Experiment gives LiNbO3 (R-3c) a volume of 10.29 Å³/atom (diffraction). Calculations on paraelectric LiNbO3 with vdW-DF-C09 yield a volume of 10.7 Å³/atom. With PBE, we obtain for ZnIn4SiN6 [Cm] (remark: doubtful: the gap is so narrow that the bands may be crossed or inverted) a calculated band gap of 0.05 eV. With PBEsol, we obtain for TaNbO5 [C2/m] (at 6 GPa) a calculated band gap of 2.01 eV. Experiment gives MnS (α, Fm-3m) an ordered moment of 5 μB (for Mn, low temperature, neutron diffraction). Calculations on MnS [P6_3/mmc, hexagonal] with r2SCAN yield a largest spin moment on one atom of 3.893 μB.